pyrite iridium(IV) oxide; r²SCAN; bulk modulus B<sub>0</sub>: 321 GPa
AlSi<sub>4</sub>C<sub>4</sub>N [R3m, rhombohedral]; r²SCAN; bulk modulus B<sub>0</sub>: 223 GPa
Pd<sub>10</sub>In<sub>7</sub> [Cm, monoclinic]; r²SCAN; bulk modulus B<sub>0</sub>: 130 GPa
LiMn<sub>4</sub>Ir<sub>2</sub>Pt<sub>5</sub> [P4/mmm, tetragonal]; r²SCAN; bulk modulus B<sub>0</sub>: 189 GPa
Hf4CrGa3N [P-31m]; r²SCAN; bulk modulus B<sub>0</sub>: 143 GPa
gallium sesquioxide [Fddd, orthorhombic]; r²SCAN; bulk modulus B<sub>0</sub>: 164 GPa [experiment: Ga2O3 (β, C2/m): bulk modulus 185 GPa (Voigt average from measured single-crystal stiffnesses)]
ZnMnO<sub>2</sub> [R-3m, rhombohedral]; r2SCAN+U; bulk modulus B<sub>0</sub>: 176 GPa
Cd<sub>4</sub>Fe<sub>6</sub>Te<sub>13</sub> [I-43m, cubic]; r²SCAN; bulk modulus B<sub>0</sub>: 33 GPa
ZnMo<sub>2</sub>O<sub>6</sub> [P321, trigonal]; r²SCAN; bulk modulus B<sub>0</sub>: 215 GPa
orthorhombic-I titanium(IV) oxide; r²SCAN; bulk modulus B<sub>0</sub>: 247 GPa [experiment: TiO2 (rutile, P42/mnm): bulk modulus 216 GPa (298 K)]
YTh<sub>4</sub>CoPd<sub>14</sub> [C2/m, monoclinic]; r²SCAN; bulk modulus B<sub>0</sub>: 142 GPa
platinum dinitride [Pa-3, cubic]; r²SCAN; bulk modulus B<sub>0</sub>: 321 GPa [experiment: bulk modulus 372 GPa (X-ray equation of state)]
Hg2AsBr [I-42d]; r2SCAN+rVV10; bulk modulus B<sub>0</sub>: 35 GPa
YPdPt<sub>6</sub>Al<sub>4</sub> [I-4m2, tetragonal]; r²SCAN; bulk modulus B<sub>0</sub>: 186 GPa
Cu2ZnGeS4 [Pc]; r²SCAN; bulk modulus B<sub>0</sub>: 82 GPa
MgZnBi [P-3m1, trigonal]; r2SCAN+rVV10; bulk modulus B<sub>0</sub>: 37 GPa